HfGa2 (space group P6/mmm) by PBEsol => mean atomic volume 17 Å3/atom [expt.: HfGa2 (I41/amd): volume = 17.36 Å³/atom (diffraction)]
ZnHg₅Se₂Te₄ (space group P3m1) by Stillinger-Weber (force field) => mean atomic volume 31 Å3/atom